When TiTaCoAl in Pmmm is calculated with PW91, the calculated bandgap energy is 0.00 eV.

We ran DFT-PBEsol on a two-dimensional (2D) nanosheet of PdTaVS6 and found that its workfunction is 5.29 eV.

We ran GFN1-xTB (tight binding) on Cu7Zn in P2/m, #10 (remark: without LO-TO splitting) and found that its highest optical phonon frequency at Γ is 157 cm^-1.

We ran DFT-PBEsol on Fe2GeS2Se in Pc (-0.8% uniaxial strain along [001]) and found that its electron effective mass m* is 1.16 m0.

When HgCl (dimercury dichloride) in I4/mmm, #139 (+2% (100) biaxial strain) is calculated with HSE06@PBE, the calculated minimum direct band gap is 3.543 eV.

When Co3Bi2S2 in C2/m, #12 is calculated with DFT-PBEsol, the density of states N(E) averaged over approximately E_F ± 0.4 eV is 0.710 states/eV per atom, the DOS spin polarization near E_F is -9.16 % and the maximum site-projected spin moment is 0.342 μ_B.

We ran Buckingham (force field) on titania(B) in C2/m, #12 (-3% [010] uniaxial strain) and found that its volume is 11.8 Å^3/atom. Experimentally, unstrained TiO2 (P42/mnm) has a volume of 10.41 Å³/atom (diffraction).

When NaMgHI2 in P2/m, #10 is calculated with PW91, the hole conductivity effective mass (directional harmonic mean) is 0.733 m0.

When α-quartz-type beryllium fluoride (+1.5% equibiaxial strain in (0001), other strain components zero) is calculated with DFT-PBEsol, the ε_s is 3.5.

We ran DFT (LDA) on Si5C3Ge2 in Imm2, #44 (under an applied pressure of 3 GPa) and found that its a-axis lattice constant is 3.074 angstrom, its lattice constant b is 3.570 angstrom, its cell parameter along the c axis is 25.28 angstrom, its calculated density is 3.851 g/cm^3, its average nearest-neighbor distance ⟨d_NN⟩ is 1.995 angstrom and its shortest center-to-vertex distance in the C coordination polyhedron is 1.840 angstrom.

When HfSnO4 in Cmmm, #65 (+3% (001) biaxial strain) is calculated with DFT-PBE, the volume is 13.2 Å^3/atom.

When alpha-manganese(II) telluride (-4.5% [0001] uniaxial strain) is calculated with PW91, the maximum site-projected spin moment is 4.205 μ_B. Experiment gives unstrained MnTe (hexagonal NiAs type, P63/mmc) an ordered moment of 4.8 μB (for Mn, neutron diffraction).